Simulation summary

Crystal, Symmetry, Method, Elastic constant C33 [GPa], Elastic constant C44 [GPa], Poisson's ratio (Hill average), Longitudinal speed of sound in a polycrystal [km/s], Transverse speed of sound in a polycrystal [km/s], Elastic Debye temperature [K], experiment
wurtzite CdSe, P63mc, DFT (PBE), 73.65, 12.60, 0.353, 3.474, 1.656, 178.8, "C33 84.3 GPa, C44 13.2 GPa, Poisson's ratio 0.37, longitudinal speed of sound 3.86 km/s (300 K), transverse speed of sound 1.54 km/s (300 K), Debye temperature 181 K"
MgSiO3, R-3c, DFT (PBEsol), 149.4, 45.36, 0.268, 7.654, 4.306, 652.7, "MgSiO3 (enstatite, Pbca): Debye temperature 719 K; MgSiO3 (orthorhombic): Poisson's ratio 0.216 (single crystal, 298 K, Hill average from single-crystal elastic constants, Brillouin scattering), longitudinal speed of sound 8.078 km/s (single crystal, 298 K, Hill average from single-crystal elastic constants, Brillouin scattering); MgSiO3 (perovskite, Pnma): transverse speed of sound 6.69 km/s (298 K, isotropic average)"